DFT results

1. fluorite CdF2 (Fm-3m): GGA-PBEsol calculated minimum direct band gap 3.272 eV; vs experiment: smallest direct gap 8.4 eV
2. wurtzite magnesium telluride, (10-10) face, 16.0 Å thin film: GGA-PBE E_vac − E_CBM 3.43 eV
3. GeSi3 (R3m), (11-20) surface, 7.8 Å film, hydrogen-capped: GGA-PBE E_vac − E_CBM 3.45 eV
4. InGaPAs (R3m, rhombohedral), (11-20) face, 8.1 Å thin film: WC calculated minimum direct band gap 1.348 eV